beta-potassium hexafluoroaluminate by r2SCAN-L -> volume 15 Å³ per atom
Cs2AgF4 (Cmce) by r2SCAN-L -> volume 21 Å³ per atom [measured: Cs2AgF4 (I4/mmm): volume 21.27 Å³/atom (diffraction)]